Calculated properties

We ran PBEsol on C40 tantalum digermanide (+3% strain along [0001], no Poisson relaxation) and found that its mean NN distance is 2.714 Å, its d<sub>min</sub>(Ta–first shell) is 2.723 Å and its longest Ta–X distance (X = first-shell neighbor) is 2.872 Å. When Al<sub>3</sub>P<sub>2</sub>As in P3m1, No. 156 is calculated with PBE0, the calculated E<sub>gap</sub> is 2.71 eV. We ran MACE-MPA-0 (machine-learned potential) on Pb<sub>2</sub>YInSe<sub>5</sub> (lead yttrium indium selenide) in Cmc2<sub>1</sub>, No. 36 and found that its cell volume per atom is 29.8 Å³/atom. We ran r2SCAN on Pb<sub>2</sub>BiNbO<sub>6</sub> (lead bismuth niobium oxide) in Amm2, No. 38 (biaxial ε<sub>∥</sub> = -2%, (010) plane) and found that its electron effective mass m* is 0.61 m₀. We ran MACE-MPA-0 (machine-learned potential) on CaAl<sub>2</sub>HfO<sub>6</sub> (calcium aluminum hafnium oxide) in Imm2, No. 44 and found that its wavenumber of the lowest-lying optical phonon at the Brillouin zone centre (negative if imaginary) is -154.4 cm^-1. When Cu2TiPd in P4/mmm is calculated with PBEsol, the cell volume per atom is 13.5 Å³/atom. When AlCuNBr in R3m, No. 160 is calculated with PET-OMat-S (machine-learned potential), the E<sub>form</sub> is 0.03 eV/atom. When AlNbC2 in R-3m is calculated with MACE-MPA-0 (machine-learned potential), the single-crystal elastic constant C44 is 57.46 GPa, the ν<sub>H</sub> is 0.335, the longitudinal sound velocity v<sub>l</sub> (polycrystalline) is 8.190 km/s, the polycrystalline shear wave velocity is 4.083 km/s and the Debye characteristic temperature from elastic data is 617.8 K. We ran PBEsol on Ta2O5 in Pbam and found that its calculated minimum vertical band gap is 2.925 eV. Measurements on Ta2O5 (Amm2) find a band gap of 4.0 eV (powder, diffuse reflectance). When TiV<sub>2</sub>NbO<sub>8</sub> (titanium vanadium niobium oxide) in Pm, No. 6 (under +2.25% shear between [010] and [100]) is calculated with PBE (remark: doubtful: the cells may differ in a second way, such as a distortion that only some of them made, so their differences needn't come from the stated change), the d<sub>min</sub>(Ti–first shell) is 1.878 Å and the longest Ti–X distance (X = first-shell neighbor) is 1.974 Å. When full-Heusler GaCrCo<sub>2</sub> is calculated with PBEsol, the net spin moment is 0.75 μB per atom. In the lab, it shows a saturation moment per atom of 0.7525 μB. When 2H-SiC in P63mc (-3% uniaxial strain along [1-100]) is calculated with HSE06@PBE, the calculated E<sub>gap</sub> is 2.92 eV. Experimentally, unstrained SiC (2H, P63mc) has a band gap of 3.2 eV. We ran r2SCAN+SOC on Ta<sub>3</sub>Nb<sub>2</sub>VN<sub>6</sub> (tantalum niobium vanadium nitride) in P3, No. 143 (biaxial ε<sub>∥</sub> = +1.2%, (0001) plane) and found that its density of electronic states g(E) within roughly 0.4 eV on either side of the Fermi level is 0.141 states/eV per atom. We ran PBE on Pb<sub>4</sub>SSe<sub>2</sub>Te in C2/m, No. 12 (+1% axial strain in the [010] direction) and found that its cell volume per atom is 30.8 Å³/atom. We ran PET-MAD-S 1.6 (machine-learned potential) on Ru<sub>6</sub>MgAs<sub>2</sub>P<sub>2</sub> in Amm2, No. 38 (biaxial ε<sub>∥</sub> = +1%, (001) plane) and found that its strain energy is 2.749 meV atom⁻¹ and its mean biaxial stress (tension positive) is 3.054 GPa. When a sheet of gallium(II) selenide is calculated with r2SCAN, the wavenumber of the lowest-lying optical phonon at the Brillouin zone centre (negative if imaginary) is 58.66 cm^-1.